In experiments on unstrained V3B4 (Immm), the volume is 8.62 Å³/atom (295 K, diffraction). At the PBEsol level, V3B4 in Immm (+2% biaxial strain in the (010) plane) shows an average volume per atom of 8.6 Å3/atom.

Experiment gives MgS (Fm-3m) a volume of 17.61 Å³/atom (diffraction). According to r2SCAN, magnesium sulphide in P6<sub>3</sub>mc, No. 186 has an average volume per atom of 22.7 Å3/atom.

At the PET-OMat-S (machine-learned potential) level, Al<sub>3</sub>AsNP in P3m1, No. 156 shows an average volume per atom of 17.9 Å3/atom.

At the rVV10 level, yttrium monoiodide in P-3m1, No. 164 shows an average volume per atom of 35.6 Å3/atom.

According to PBE+U, Cs<sub>3</sub>F<sub>9</sub>Fe<sub>2</sub>Mg in P6<sub>3</sub>/mmc, No. 194 has an average volume per atom of 16.6 Å3/atom.

According to MACE-MPA-0 (machine-learned potential), AlGa<sub>5</sub>N<sub>6</sub> in P3m1, No. 156 ((0001) biaxial strain, ε = -2.4%) has an average volume per atom of 11.1 Å3/atom.

According to PBE+D3(BJ), ordered W<sub>0.5</sub>Mo<sub>0.5</sub>Se<sub>2</sub> in P-3m1, No. 164 ((0001) biaxial strain, ε = +3%) has an average volume per atom of 20.8 Å3/atom.

At the PET-OMat-S (machine-learned potential) level, As<sub>2</sub>CuLi<sub>2</sub>Tl in R3m, No. 160 (at 10 GPa) shows an average volume per atom of 16.9 Å3/atom.